We ran DFT (PBE) on the (010) surface of FeSbS (space group P21/c) (5.8 Å film) (remark: doubtful) and found that its valence band maximum below the vacuum level is 4.84 eV.
When the (001) surface of ferruccite (NaBF4) (space group Cmcm) (13.7 Å film) is calculated with HSE06@PBE, the valence band maximum below the vacuum level is 11.10 eV.
When a freestanding sheet of epsilon-gallium telluride (1-layer) is calculated with PBE+D3(BJ), the valence band maximum below the vacuum level is 5.33 eV. When GaTe (C2/m) is measured, the ionisation energy is 4.95 eV.
We ran DFT-LDA on the (11-20) surface of In2Al3As5 (space group R3m) (6.2 Å film) and found that its valence band maximum below the vacuum level is 5.29 eV.
When a (001)-oriented surface of moganite (silica) (film thickness 10.3 Å) is calculated with WC, the valence band maximum below the vacuum level is 6.72 eV. Measurements on SiO2 (amorphous) find an ionisation energy of 9.4 eV.
We ran HSE06@PBE on the (11-20) surface of AlBNP (space group P3m1) (7.9 Å film) and found that its valence band maximum below the vacuum level is 5.64 eV.
We ran DFT (PBEsol) on a sheet of PtSe2 and found that its valence band maximum below the vacuum level is 5.72 eV.
When a (100)-oriented rutile titanium dioxide surface (film thickness 9.2 Å) is calculated with DFT-LDA, the valence band maximum below the vacuum level is 7.84 eV. In the lab, TiO2 (P42/mnm) shows an ionisation energy of 7.36 eV (single crystal, (001) face, photoelectron spectroscopy).
We ran DFT (PBE) on a freestanding sheet of rhombohedral WSSe (space group R3m) (2-layer stack) (remark: doubtful) and found that its valence band maximum below the vacuum level is 5.69 eV.
We ran DFT-LDA on a freestanding sheet of rhombohedral Sb₂STe₂ (space group R3m) (2-layer stack) (remark: doubtful) and found that its valence band maximum below the vacuum level is 4.49 eV.
We ran DFT (PBE) on a (010)-oriented orthorhombic silver selenide surface (space group Cmcm) (film thickness 15.5 Å) and found that its valence band maximum below the vacuum level is 5.13 eV.
We ran DFT-LDA on a (010)-oriented orthorhombic bismuth selenoiodide surface (space group Pnma) (film thickness 6.3 Å) and found that its valence band maximum below the vacuum level is 5.59 eV. In the lab, BiSeI (Pnma) shows an ionisation energy of 6.3 eV (approximate, BiOI contamination on sample surface).
When a (010)-oriented monoclinic AlInCu₂O₄ surface (space group C2/m) (film thickness 6.1 Å) is calculated with DFT (PBEsol), the valence band maximum below the vacuum level is 4.74 eV.
We ran DFT-LDA on a freestanding sheet of rhombohedral bismuth selenide (1-layer) and found that its valence band maximum below the vacuum level is 6.25 eV.
When a (101̄0)-oriented rhombohedral gallium fluoride surface (space group R3̄c) (film thickness 4.3 Å) is calculated with HSE06@PBE, the valence band maximum below the vacuum level is 11.81 eV.
When a freestanding sheet of rhombohedral InSbSe₃ (space group R3m) (2-layer stack) is calculated with vdW-DF-cx (remark: doubtful), the valence band maximum below the vacuum level is 5.01 eV.
We ran HSEsol on a (010)-oriented orthorhombic Zn₅S₃SeTe surface (space group Imm2) (film thickness 5.9 Å) and found that its valence band maximum below the vacuum level is 5.72 eV.
When a (112̄0)-oriented rhombohedral Al₅PAs₄ surface (space group R3m) (film thickness 8.0 Å) is calculated with DFT (PBE), the valence band maximum below the vacuum level is 5.43 eV.
We ran optB88-vdW on a sheet of AgPb4O4Cl (space group P4/n) (2 layers) and found that its valence band maximum below the vacuum level is 5.64 eV.
We ran DFT (PBEsol) on a (112̄0)-oriented rhombohedral ScKSTe surface (space group R3m) (film thickness 6.1 Å) and found that its valence band maximum below the vacuum level is 4.31 eV.
When a (100)-oriented orthorhombic titanium disulfide surface (space group Pca2₁) (film thickness 12.2 Å) is calculated with r2SCAN meta-GGA, the valence band maximum below the vacuum level is 4.85 eV.
We ran DFT (PBE) on the (100) surface of Ga2Al3P2As3 (space group Imm2) (6.0 Å film) and found that its valence band maximum below the vacuum level is 5.35 eV.
When a (010)-oriented orthorhombic SnBa₂ surface (space group Pnma) (film thickness 11.1 Å) is calculated with r2SCAN meta-GGA, the valence band maximum below the vacuum level is 2.45 eV.
We ran HSE06@PBE on a freestanding sheet of rhombohedral GaInSeTe (space group R3m) (2-layer stack) (remark: doubtful) and found that its valence band maximum below the vacuum level is 5.13 eV.